DFT results

r2SCAN run on Co₂Ga₂Ge(101̄0) surface (#164), thickness t = 10.2 Å finished: work function Φ = 4.64 eV
HSE06 run on HfPtNi₄ (#216), neutral antisite hafnium on the nickel sublattice, 24-site supercell finished: electronic density of states near the Fermi level (within about 0.4 eV) = 0.469 states/eV per atom
r²SCAN+SOC run on Sc₃HfTiN₄ (#12) (remark: doubtful: it includes the strain energy of another functional's geometry) finished: formation energy = -1.86 eV per atom
HSE06 run on Sr₂Rh₂Ga₃ (#12), ruthenium-on-rhodium substitution, 1/8 substitution finished: energy of substitution = 1.18 eV
HSE06 run on RhCu₇ (#225), neutral nitrogen interstitial, Rh-rich environment, 32 atoms per supercell (remark: doubtful: it includes the strain energy of another functional's geometry) finished: energy of formation = 1.97 eV
PBEsol run on Ba2GeO2S2 (P21/m), (010) surface, 6.1 Å film finished: ionization potential = 5.42 eV
HISS run on Pb₃Zn₃V₂TeO₁₄ (#150), antimony-on-lead substitution, 1/6 substitution finished: calculated largest spacing between adjacent energy levels near the Fermi level = 2.152 eV, calculated ε(lowest unoccupied) − ε(highest occupied) = 1.890 eV, total spin moment ms of the cell = 1 μB, maximum site-projected spin moment = 0.161 μB [experiment: undoped Pb3Zn3V2TeO14 (trigonal, P321): band gap = 3.68 eV]
PBEsol run on Ti3VRh4 (I4/mmm) finished: formation energy = -0.63 eV per atom
PBEsol run on Cd5S4Te (I-4m2), (100) surface, 4.2 Å film finished: ionization potential = 5.29 eV
N12 run on Ge₆SSe₄Te (#156), neutral missing tellurium atom, 48-atom cell, chemical potentials of the pure elements (remark: doubtful: it includes the strain energy of another functional's geometry) finished: energy of formation = 1.57 eV
r2SCAN run on Hf₄TaNb₃N₈ (#6), neutral antisite tantalum on the niobium sublattice (site 1 of 3), 32-site supercell finished: average outward breathing displacement of the defect's nearest neighbours = -0.018 Å, max. displacement of host atoms = 0.023 Å
HSE06 run on ordered Ba₀.₇₅Ca₀.₂₅Te (#65), neutral antisite calcium on the barium sublattice (site 2 of 2), 32-atom cell, chemical potentials of the pure elements (remark: doubtful: it includes the strain energy of another functional's geometry) finished: energy of formation = 0.50 eV
MS0 run on C14 NbCr₂ (remark: doubtful: it includes the strain energy of another functional's geometry) finished: formation energy = 0.20 eV per atom [experiment: NbCr2 (Fd-3m): formation enthalpy = -8.701 kJ/mol (drop solution calorimetry)]
PBEsol run on NaCuTiS3 (Pnma), Ni substituting for Cu, 1 in 8 (remark: doubtful) finished: total spin moment ms of the cell = 0.115 μB, maximum site-projected spin moment = 0.070 μB
optB88-vdW run on Ti₅Cu(100) surface (#65), thickness t = 8.0 Å (remark: doubtful: it includes the strain energy of another functional's geometry) finished: E_surf = 1.85 J/m^2
HSE06 run on TlSbO₄(010) surface (#65), thickness t = 10.8 Å finished: calculated smallest direct gap = 1.702 eV
r2SCAN run on Ru₃Rh₃Co(112̄0) surface (#160), thickness t = 5.3 Å finished: E_surf = 2.68 J/m^2
r2SCAN run on Y₃Pt₁₂Ga (#123) finished: lattice constant a = 4.068 Å, unit cell dimension c = 16.09 Å
PBEsol+DMFT run on RhPO₅ (#15), neutral phosphorus self-interstitial, 28-site supercell finished: maximum long-time d-shell magnetic moment in the paramagnetic phase = 0.771 μB, largest instantaneous d-electron local moment = 1.443 μB
rVV10 run on ZrSn₂Se₆ (#162) (remark: doubtful: it relaxed to a cell whose proportions differ from the given one's by over 8%) finished: lowest Γ-point phonon frequency excluding acoustic modes (imaginary reported as negative) = -31.05 1/cm
r2SCAN run on Ba2BiTaO6 (R-3), neutral O interstitial, 40-atom cell, from the pure elements finished: energy of formation = 0.75 eV
LDA run on ScZrN (#156), carbon-on-nitrogen substitution, 1/9 substitution finished: electronic density of states near the Fermi level (within about 0.4 eV) = 0.788 states/eV per atom
PBEsol run on KNaLaNbO₅ (#129) finished: calculated largest spacing between adjacent energy levels near the Fermi level = 3.592 eV, calculated ε(lowest unoccupied) − ε(highest occupied) = 3.592 eV
r²SCAN+SOC run on Mg₉LaY₂ (#166), potassium-on-lanthanum substitution, 1/4 substitution (remark: doubtful: it includes the strain energy of another functional's geometry) finished: energy of substitution = 1.27 eV
r2SCAN run on TiPt₈(100) surface (#139), thickness t = 4.1 Å finished: work function Φ = 5.34 eV
LDA run on Y₄SnSbSeS (#10) finished: calculated bandgap = 0.00 eV
HSE06 run on chalcopyrite-type ZnSnP₂, tellurium-on-zinc substitution, with 10% tellurium finished: lattice constant a = 5.719 Å, unit cell dimension c = 11.43 Å, doped-site bond distance d_avg, averaged over the 4 nearest neighbours = 2.811 Å, change in cell volume per atom = 2.478 %
r2SCAN run on Hf₃Zn₃N (#227), silver-on-zinc substitution (6-fold site), 1/12 substitution finished: energy of substitution = 0.45 eV
r²SCAN+rVV10 run on Nb₈Ni (#139) finished: electronic density of states near the Fermi level (within about 0.4 eV) = 0.970 states/eV per atom
r2SCAN run on Ga₅AlAsSb₅ (#156), cadmium-on-gallium substitution (site 2 of 5), 1/15 substitution finished: lattice constant a = 4.284 Å, unit cell dimension c = 21.28 Å, doped-site bond distance d_avg, averaged over the 4 nearest neighbours = 2.752 Å, change in cell volume per atom = 0.754 %
optB88-vdW run on HfNiGa (#189) finished: electronic density of states near the Fermi level (within about 0.2 eV) = 0.317 states/eV per atom
r²SCAN+SOC run on La₂Rh₄AuAs₃ (#115) (remark: doubtful: the average over energy may be far from the value at the Fermi level itself, and can even change the other way) finished: electronic density of states near the Fermi level (within about 0.4 eV) = 0.560 states/eV per atom